## MnCs2GeCl6 in Fm-3m
r2SCAN+U+rVV10 results
conduction-band effective mass: 0.50 m_0

## WSeS in P-3m1
hybrid DFT (HSE06) results
computed direct band gap: 1.22 eV
bandgap calculated with spin–orbit coupling (SOC): 0.96 eV
computed direct gap Eg,dir with spin-orbit coupling included: 0.96 eV
observed: WSeS (P3m1): optical gap = 1.9 eV (film, 1 layer, 0 K, photoluminescence); WSeS (alloy, P63/mmc): optical gap = 1.77 eV (1 layer, micro-photoluminescence peak)